Calculated properties

We ran r²SCAN on CdHfO3 in R3c, No. 161 and found that its G_VRH is 80.16 GPa, its Young's modulus (Voigt–Reuss–Hill average) is 210.5 GPa, its elastic constant C11 is 325.9 GPa, its elastic constant C12 is 159.5 GPa and its elastic constant C13 is 130.5 GPa.
We ran r²SCAN on LiMnO2 in P-1, No. 2 (under biaxial strain of -4.5% in the (001) plane) and found that its maximum atom-resolved spin moment is 3.540 μ_B. In the lab, LiMnO2 (Pmmn) shows an ordered moment of 3.69 μB (for Mn, at 11 K, by neutron diffraction, on a powder).
When a sheet of InS is calculated with r²SCAN, the electron affinity χ is 4.44 eV.
We ran PBE+D3(BJ) on 1T-PtSe2 in P-3m1 (-0.75% biaxial strain in the (0001) plane) and found that its mean atomic volume is 19.7 Å³/atom. When unstrained PtSe2 (P-3m1) is measured, the volume is 20.18 Å³/atom (diffraction).
We ran LDA on WMo3 in P2/m (+1.5% biaxial strain in the (001) plane) and found that its DOS within ~0.2 eV of E_F is 0.599 states/eV per atom.
When CdSiO3 in C2/m, No. 12 is calculated with r²SCAN, the calculated bandgap energy is 2.71 eV. In the lab, CdSiO3 (P21/c) shows a band gap of 5.1 eV (powder, 10 K, synchrotron UV-VUV luminescence excitation edge).
We ran MACE-MPA-0 (machine-learned potential) on BaSrTi2O6 in P4mm and found that its mean atomic volume is 12.8 Å³/atom.
We ran PBE on WMoO6 in Cmm2 (+2% uniaxial strain along [100]) and found that its unit-cell parameter a is 11.02 Å, its b-axis length is 10.83 Å, its cell parameter along the c axis is 3.887 Å, its D_calc is 5.380 g cm⁻³, its average nearest-neighbor distance is 1.786 Å and its minimum distance from O to its nearest neighbors is 1.749 Å.
When AgCu2Al in R-3m, No. 166 is calculated with PBE, the mean atomic volume is 14.1 Å³/atom.
When TiFe3Ge8 in C222 is calculated with PBEsol, the DOS within ~0.4 eV of E_F is 0.620 states/eV per atom, the spin polarization near the Fermi level is -17.78 % and the maximum atom-resolved spin moment is 1.256 μ_B.
When Ni3WO6 in R3, No. 146 is calculated with PET-OMat-S (machine-learned potential), the lowest ω_opt(Γ) (< 0 if imaginary) is 141.5 cm-1.
When a 2D slab of Ge2SeTe (in-plane uniaxial ε = +1%, ⊥ shortest lattice translation) is calculated with PBE0@PBE, the electron affinity χ is 3.08 eV.